Computed values

Experimentally, BaTiO3 (P4mm) has a volume of 12.85 Å³/atom (diffraction). Within MACE-MPA-0 (machine-learned potential), tetragonal barium titanate is found to have an atomic volume of 13.4 Å^3/atom. hexagonal gallium(II) sulfide (-0.75% biaxial strain in the (0001) plane) was studied in MACE-MPA-0+D3(BJ) (machine-learned potential), where its lowest zone-centre optic mode frequency (negative when imaginary) equals 24.69 cm-1.